Calculated properties

Within PET-OMAD-S (machine-learned potential), InAl5Sb6 (Pm, no. 6) (under biaxial strain of +0.5% in the (001) plane) is found to have a volume of 30.2 Å³/atom.

Within PBEsol, FeIn4 (Im-3m) is found to have a volume of 21.9 Å³/atom.

Within HSE06, La3O4At (P4/mmm, no. 123) is found to have a volume of 21.4 Å³/atom.

Al3GaP4S12Se4 (P1, no. 1) (under biaxial strain of +0.5% in the (001) plane) was studied in r2SCAN, where its longest distance from Al to its first shell of neighbours equals 2.398 Å and its strain normal to the (001) plane equals -0.393 %.

Au6In5 (C2/m, no. 12) was studied in HSEsol, where its density of states within about 0.4 eV of the Fermi level equals 0.285 states/eV per atom.

Within PBEsol, eta-Mn3N2 (I4/mmm) (spins alternating (110) planes) is found to have a density of states within about 0.4 eV of the Fermi level of 0.652 states/eV per atom, a largest spin moment on one atom of 2.743 μB and an energy relative to the ferromagnetic start of -54.76 meV per Mn atom. As measured, Mn3N2 (I4/mmm) has an ordered moment of 3.4 μB (for Mn, 11 K, neutron powder diffraction).

Within r2SCAN, MgHg2Zn3Te6 (Pmm2, no. 25) is found to have a volume of 31.6 Å³/atom.

Within LDA, Cu2SiTe3 (Cm, no. 8) (Cm ordering) (remark: doubtful: it includes the strain energy of another functional's geometry) is found to have an energy relative to the Cc order of 66.76 meV/atom.